Compound, Space group, System, Theory, Remark, Result, experiment
HgVF6, R-3, -, PBEsol, -, density of states within about 0.2 eV of the Fermi level 0.715 states/eV per atom; spin polarisation near the Fermi level 99.73 %; largest spin moment on one atom 0.892 μB, -
C5FeO5, C2/c, -, HSE06+D3, -, volume 16 Å³ per atom, volume 16.01 Å³/atom (diffraction)
Sr2Ta2O7, Cmc21, "ε_[010] = -1.5%, uniaxial", HSE06, -, calculated smallest direct gap 4.493 eV, unstrained Sr2Ta2O7 (Cmcm): band gap 4.6 eV (powder)
hcp Cu, -, -, BEEF-vdW, -, volume 12 Å³ per atom, Cu (Fm-3m): volume 11.81 Å³/atom (diffraction)
Y2Ga2Ge2N, I4/mmm, -, PBEsol, -, volume 18 Å³ per atom, -
In2ZrBr6, R-3, -, r²SCAN+rVV10, -, formation energy -1.4 eV per atom, -
Cd2HgS2Te, Cm, at 3 GPa, r²SCAN, -, calculated band gap 0.6 eV, -
IrFeBi2O8, Cmmm, -, PBEsol, -, density of states within about 0.4 eV of the Fermi level 0.618 states/eV per atom; spin polarisation near the Fermi level -18.94 %; largest spin moment on one atom 2.890 μB, -
Fe7Ni2, P-3m1, -, SOGGA11, -, magnetic moment 2.2 μB per atom, -
NiAgCuAl, Pmmm, +3% biaxial strain in the (001) plane, r²SCAN, doubtful, energy relative to the unstrained cell 13.66 meV/atom, -
Nb3Ni2, P63/mmc, +3.38% shear strain between [11-20] and [0001], HSE06, -, density of states within about 0.2 eV of the Fermi level 0.738 states/eV per atom; energy relative to the unstrained cell 4.411 meV/atom; shear stress 2.592 GPa, -
CsKTl2Se4, I4, -, r²SCAN+rVV10, doubtful: it includes the strain energy of another functional's geometry, energy relative to the I422 order with 100% unlike pairs -3.240 meV/atom, -